Simulation summary

crystal & method & atomic volume [A^3/atom] & experimental value \\
\hline
marcasite-type osmium diantimonide & OFR2 & 21.4 & volume = 20.95 Å³/atom (diffraction) \\